Simulation summary

## CdPb3Se2Te2 (space group R-3m, #166), neutral antisite Se on the Pb sublattice (SePb) (next to 6 Se), 32-atom cell
PBE0 results
computed widest gap near the Fermi level: 1.449 eV
computed gap between filled and empty levels: 1.449 eV

## In4GaAlP6 (space group Pm)
HSE06@PBE results
computed widest gap near the Fermi level: 1.517 eV
computed gap between filled and empty levels: 1.517 eV

## demicheleite-(Cl) (bismuth sulfochloride) (space group Pnma, #62)
LDA results
computed widest gap near the Fermi level: 1.697 eV
computed gap between filled and empty levels: 1.697 eV
experiment: band gap 1.89 eV (experimental value quoted from Springer Materials)

## ordered MgS0.5Se0.5 (space group P3m1, #156), P substituting for Se (PSe) (site 1 of 2), 1 in 8
HSEsol results
computed widest gap near the Fermi level: 2.285 eV
computed gap between filled and empty levels: 0.000 eV
largest spin moment on one atom: 0.322 μB

## AlGa5N6 (space group P31m, #157)
AM05 results
computed widest gap near the Fermi level: 2.225 eV
computed gap between filled and empty levels: 2.225 eV

## akdalaite (HAl5O8), Sn substituting for Al (SnAl) (site 2 of 3), 1 in 10
PBE+D3(BJ) results
computed widest gap near the Fermi level: 3.030 eV
computed gap between filled and empty levels: 0.000 eV

## ordered Mg0.5Zn0.5Se (space group P3m1, #156)
PBEsol results
computed widest gap near the Fermi level: 1.579 eV
computed gap between filled and empty levels: 1.579 eV

## ScSb3Se2Te4, Ti substituting for Sb (TiSb) (site 2 of 3) in a sheet, 1 in 6
HSE06 results
remark: doubtful
computed widest gap near the Fermi level: 1.174 eV

## hexagonal GeSb4Te7 (space group P-3m1), Ti substituting for Sb (site 1 of 2), 8.33% Ti
HSEsol results
remark: doubtful: the step to a band edge, which was taken from another method's bands, may not hold here
computed widest gap near the Fermi level: 0.541 eV
computed gap between filled and empty levels: 0.541 eV
experiment: GeSb4Te7 (amorphous): optical gap 0.5 eV (film, optical transmission)

## Ge2Si (space group C2/m, #12), neutral antisite Ge on the Si sublattice (GeSi), under +0.5% of biaxial strain in the (001) plane ({311} on the underlying cubic axes), 36-atom cell
HSEsol results
computed widest gap near the Fermi level: 1.141 eV
computed gap between filled and empty levels: 1.141 eV

## germanium carbide (space group R3m, #160), neutral C-site vacancy (VC) (site 5 of 5), 30-atom cell
GFN1-xTB (tight binding) results
remark: doubtful
computed widest gap near the Fermi level: 1.452 eV

## AlB3N4 (space group Cm, #8), Si substituting for N (SiN) (site 5 of 8), 6.25% Si
PBE results
computed widest gap near the Fermi level: 1.973 eV
computed gap between filled and empty levels: 0.000 eV

## Y2GeSiO7 (space group Cm)
PBE results
computed widest gap near the Fermi level: 4.380 eV
computed gap between filled and empty levels: 4.380 eV

## ZnBeSe2 (space group P3m1, #156), neutral antisite Be on the Zn sublattice (BeZn), 36-atom cell
PBE0@PBE results
computed widest gap near the Fermi level: 4.144 eV
computed gap between filled and empty levels: 4.144 eV

## WS2, Se substituting for S in a sheet, 1 in 24
vdW-DF-cx results
computed widest gap near the Fermi level: 1.815 eV
computed gap between filled and empty levels: 1.815 eV

## ordered Mg0.5Zn0.5Cl2, two-dimensional crystal
AM05 results
computed widest gap near the Fermi level: 4.849 eV
computed gap between filled and empty levels: 4.849 eV

## NaNCO (space group R3m, #160)
mBJ results
computed widest gap near the Fermi level: 7.552 eV
computed gap between filled and empty levels: 7.552 eV

## AlGa5P6 (space group Pm, #6)
PBE results
computed widest gap near the Fermi level: 1.627 eV
computed gap between filled and empty levels: 1.627 eV

## Sb4PTe5, two-dimensional crystal, close pair
PBE results
computed widest gap near the Fermi level: 0.658 eV
computed gap between filled and empty levels: 0.000 eV

## BAs (space group I-4m2), neutral O interstitial, under -0.8% of biaxial strain in the (001) plane, 32-atom cell
GFN1-xTB (tight binding) results
remark: doubtful
computed widest gap near the Fermi level: 1.127 eV
computed gap between filled and empty levels: 1.127 eV
experiment: undoped BAs (cubic (zinc blende), F-43m): band gap 1.82 eV (single crystal, 300 K, UV-visible absorption)

## SnPb4Se5 (space group C2/m, #12), Li substituting for Pb (LiPb) (site 1 of 2), 1 in 12
LDA results
computed widest gap near the Fermi level: 0.204 eV
computed gap between filled and empty levels: 0.000 eV

## KH2PO3S (space group Cm, #8)
PBE0@PBE results
computed widest gap near the Fermi level: 6.797 eV
computed gap between filled and empty levels: 6.797 eV

## W2S3Se (space group P3m1), As substituting for S (site 2 of 3), 1 in 12
PBE results
computed widest gap near the Fermi level: 0.494 eV
computed gap between filled and empty levels: 0.000 eV

## tetragonal hafnium oxide
SCAN results
computed widest gap near the Fermi level: 5.175 eV
computed gap between filled and empty levels: 5.175 eV
experiment: HfO2 (phase not stated): band gap 6.0 eV (gate dielectric)

## GaAlAsSb (space group R3m), under +0.8% of biaxial strain in the (0001) plane (on the ordered crystal's own axes)
PBE results
computed widest gap near the Fermi level: 0.226 eV
computed gap between filled and empty levels: 0.226 eV

## WMoS2Se2 (space group Pm)
LAK results
computed widest gap near the Fermi level: 0.925 eV
computed gap between filled and empty levels: 0.925 eV
experiment: WMoS2Se2 (alloy, P63/mmc): optical gap 1.74 eV (nanostructure, UV-Vis absorbance)

## Cd3SSe2 (space group P3m1), neutral Cd vacancy (site 3 of 6), 36-atom cell
r²SCAN+rVV10 results
remark: doubtful: the moment doesn't fit the electron count, so bands are partly filled on this k-mesh
computed widest gap near the Fermi level: 1.132 eV
computed gap between filled and empty levels: 0.000 eV

## cubic calcium fluoride, S substituting for F (SF), 1 in 16
PBE results
computed widest gap near the Fermi level: 4.309 eV
computed gap between filled and empty levels: 0.767 eV
experiment: undoped CaF2 (Fm-3m): band gap 12.0 eV (approximate value)

## ordered CdSe0.2Te0.8 (space group Cm, #8), neutral Te self-interstitial (Te_{i}), 30-atom cell
PBE0@PBE results
computed widest gap near the Fermi level: 2.065 eV
computed gap between filled and empty levels: 2.065 eV
experiment: undoped CdSe0.2Te0.8 (alloy, F-43m): band gap 1.43 eV (photoluminescence)

## HfSiC2 (space group P3m1)
PBE results
computed widest gap near the Fermi level: 0.951 eV
computed gap between filled and empty levels: 0.951 eV

## ZrSiC2 (space group R3m), neutral Si vacancy, 64-atom cell
HSE06@PBE results
computed widest gap near the Fermi level: 0.905 eV

## ordered Cd0.5Zn0.5S (space group R3m, #160), neutral Cd-site vacancy (VCd) (site 2 of 2), 32-atom cell
PBEsol results
computed widest gap near the Fermi level: 1.401 eV
computed gap between filled and empty levels: 0.000 eV